Calculated properties

Within r²SCAN, Pt7Au intermetallic (Fm-3m, no. 225) is found to have a volume per atom of 15.5 Å³ per atom.
Within optB86b-vdW, Sb at the Si position (site 3 of 5) in Ge5 Si5 Sn2 (Pm, no. 6) (1 in 10) is found to have a theoretical HOMO-LUMO energy gap ΔEHL of 0.000 eV.
Within GGA-PBE, the (110) surface of RuCuAl2 (P4/mmm) (6.5 Å film) is found to have a surface formation energy of 1.58 J/m^2.
Within GGA-PBE, neutral Al on the vanadium site in V2AlO4 (vanadium aluminum oxide) (I4_1/amd, no. 141) (28-atom cell, from the pure elements) is found to have a defect formation energy of -1.39 eV.
Within r²SCAN, Ge2 Sc2 Se1 Te4 (Cm, no. 8) is found to have a lattice constant a of 13.22 angstrom, a cell length b of 5.830 angstrom, a unit-cell edge length c of 9.347 angstrom, a D_calc of 5.345 g/cc, an average distance from each atom to its closest neighbor of 2.745 angstrom and a conventional unit-cell parameter β of 134.7 deg.
MgZnO2 (P3m1) was studied in rigid-ion Morse (force field), where its volume per atom equals 11.8 Å³ per atom.
Within LDA, a sheet of 2H-MoTe2 (P63/mmc) (4 layers) is found to have a me* of 0.53 m0.
Within GGA-PBEsol, BaAg2SnSe4 (barium silver tin selenide) (I222, no. 23) is found to have a lattice constant a of 7.055 angstrom, a cell length b of 7.432 angstrom, a unit-cell edge length c of 8.366 angstrom, a D_calc of 5.963 g/cc, an average distance from each atom to its closest neighbor of 2.648 angstrom and a shortest interatomic contact of 2.541 angstrom. In experiments on BaAg2SnSe4 (I222), a = 7.115, b = 7.499, c = 8.338 Å (298 K, diffraction, on the paper's own axes) and the density is 5.88 g/cm³ (orthorhombic, X-ray density).